First-principles data

Al2Ga2P3Sb (R3m), at the lattice parameters of Ga2Al2P3As | r²SCAN | calculated bandgap: 0.31 eV
Zn2RuY3 (P4/mmm) | HISS | density of states within about 0.2 eV of the Fermi energy: 0.557 states/eV per atom | Hill shear modulus: 45.14 GPa | modulus of elasticity (Hill average): 113.0 GPa | c11: 150.8 GPa | c12: 42.26 GPa | c13: 54.33 GPa
Al3GaAsSb3 (Amm2), at p = 1 GPa | PBEsol | volume: 27.0 A^3/atom
CuAl2-type FeGe2, (110) in-plane biaxial strain of +2.4% | HSE06 | calculated bandgap: 0.00 eV [experimental value: unstrained FeGe2 (I4/mcm): band gap = 0 eV (metallic, no gap)]
MAX-phase InZr2N, +1.5% strain along [0001], no Poisson relaxation | r²SCAN | average nearest-neighbor distance: 2.500 Å | minimum first-shell distance around In: 3.155 Å | maximum first-shell bond length around indium: 3.292 Å
MnTiTe4 (P-3m1), at p = 2 GPa | r²SCAN | density of states within about 0.2 eV of the Fermi energy: 0.498 states/eV per atom | spin polarization near the Fermi level: 48.27 % | maximum local spin moment: 3.545 Bohr magnetons
K2RbLiOI2 (I4mm) | SevenNet-l3i5 (machine-learned potential) | lowest zone-center optical phonon frequency (negative if imaginary): -43.70 cm-1
GaIn2NaBr4 (P2/m) | MACE-MPA-0 (machine-learned potential) | bulk modulus: 18 GPa
Ca2GeO4 (Fddd) | rigid-ion Morse (force field) (remark: without LO-TO splitting) | highest phonon wavenumber at q = 0 (without LO–TO splitting): 911 cm-1
In2NAs (P-4m2), (001) in-plane biaxial strain of -2.4% | PBEsol | density of states within about 0.2 eV of the Fermi energy: 0.241 states/eV per atom | ⟨v_F⟩: 3.242 10⁵ m/s | polarization-averaged intraband plasma energy: 1.761 eV | ω_p (basal plane): 1.914 eV | ω_p ∥ c: 1.406 eV | directionally averaged resistivity–mean free path product: 42.29 10⁻¹⁶ Ω m²
MgSr5 (P-62m), at the lattice parameters of Ca5Mg | PBEsol | average nearest-neighbor distance: 3.651 Å | average nearest-neighbor distance at the 12-coordinate Sr site: 3.744 Å
Ga2InP3 (I-4m2), (001) in-plane biaxial strain of -1.5% | PBEsol | strain energy per atom: 4.070 meV per atom | mean biaxial stress (tension positive): -1.882 GPa